Simulation summary

Within MACE-MPA-0 (machine-learned potential), Ti5Mo4Al in P4/mmm is found to have a mean atomic volume of 16.0 Å^3/atom. Cu2SnTe3 in Cm (Cm configuration) was studied in PBEsol, where its mean atomic volume equals 28.1 Å^3/atom. AlPbSb in P-3m1 was studied in MACE-MPA-0 (machine-learned potential) (remark: doubtful: it relaxed to a cell whose proportions differ from the given one's by over 8%), where its mean atomic volume equals 34.4 Å^3/atom. Within r²SCAN, CuNiPd2Sn4 in C2/m is found to have a mean atomic volume of 18.9 Å^3/atom. V5InC2 in Immm was studied in PET-OMat-S (machine-learned potential), where its mean atomic volume equals 12.3 Å^3/atom. AlO6ScZn3 in R3m was studied in HSE06, where its mean atomic volume equals 11.3 Å^3/atom. Cu2ZnGeSe4 in Aem2 was studied in PET-MAD-S 1.6 (machine-learned potential), where its mean atomic volume equals 21.9 Å^3/atom. In experiments on Cu2ZnGeSe4 (I-42m), the volume is 21.73 Å³/atom (diffraction). Cu3P in Pm-3m was studied in LDA, where its mean atomic volume equals 19.7 Å^3/atom. Experiment gives Cu3P (P63cm) a volume of 12.48 Å³/atom (diffraction). Within optB88-vdW, As2Bi2Hf3Ti in P3m1 is found to have a mean atomic volume of 22.3 Å^3/atom. FeMnNi4Pd2 in Pmm2 was studied in PET-OMat-S (machine-learned potential), where its mean atomic volume equals 12.4 Å^3/atom. Ta2GeSeTe in P3m1 was studied in vdW-DF-cx, where its mean atomic volume equals 22.3 Å^3/atom. Within HSE06, Al4Cu2Pt in C2/m is found to have a mean atomic volume of 14.3 Å^3/atom.